Computed values

formula	symmetry	system	expt.	theory	remark	result
SrYNO	P4/mmm	-	-	GGA-PBEsol	-	calculated min. direct gap 0.502 eV
CsLiTe	P-6m2	-	-	DD-PBE0	-	calculated min. direct gap 3.249 eV
SrHfO3	R-3c	on the lattice of SrTiO3	SrHfO3 (Pnma): band gap = 6.1 eV (film, spectroscopic ellipsometry)	DD-RSH-CAM	-	calculated min. direct gap 7.426 eV
Mg<sub>2</sub>NBr	R3m	-	-	v2-sregTM	-	calculated min. direct gap 2.125 eV
BaZrO<sub>3</sub>	I4/mcm	sheared by +4.5% between the [110] and [001] axes	unstrained BaZrO3 (cubic perovskite, Pm-3m): smallest direct gap = 4.86 eV (UV-visible transmittance)	AM05	-	calculated min. direct gap 2.997 eV
ordered MgSe<sub>0.5</sub>Te<sub>0.5</sub>	I-42d	-	-	evGW0@PBEsol	-	calculated min. direct gap 3.622 eV
Ba<sub>2</sub>AuO<sub>2</sub>Br	R-3m	-	-	HSE06	-	calculated min. direct gap 3.553 eV
Ge<sub>3</sub>Se<sub>2</sub>Te	C2/c	-	-	LDA	doubtful: the gap is so narrow that the bands may be crossed or inverted	calculated min. direct gap 0.098 eV
β-Si<sub>3</sub>N<sub>4</sub>	-	under an applied pressure of 6 GPa	Si3N4 (cubic spinel, Fd-3m) at ambient pressure: band gap = 4.8 eV (powder, soft X-ray absorption and emission spectroscopy)	DD-RSH-CAM	-	calculated min. direct gap 7.337 eV
Rb<sub>2</sub>HfCl<sub>2</sub>I<sub>4</sub>	C2/m	uniaxial [100] strain of +1%, laterally clamped	-	mBEEF	-	calculated min. direct gap 2.837 eV
SiHF<sub>3</sub>	Cmc2<sub>1</sub>	under an applied pressure of 3 GPa	-	r2SCAN+rVV10	-	calculated min. direct gap 8.987 eV
RbBiSe<sub>2</sub>	R-3m	-	-	WC	-	calculated min. direct gap 1.392 eV
ordered Cs<sub>0.5</sub>K<sub>0.5</sub>NaTe	P4mm	-	-	HSE06	-	calculated min. direct gap 2.717 eV; reciprocal of the direction-averaged inverse hole effective mass 0.976 m_e
HfGe<sub>3</sub>O<sub>8</sub>	Cmmm	-	-	vdW-DF	-	calculated min. direct gap 1.896 eV
Sc<sub>3</sub>In<sub>2</sub>GaN<sub>6</sub>	P2/m	-	-	HSE06	-	calculated min. direct gap 1.696 eV
ordered Zr<sub>0.5</sub>Hf<sub>0.5</sub>GeO<sub>4</sub>	Immm	under an applied pressure of 5 GPa	-	HSE06	-	calculated min. direct gap 3.350 eV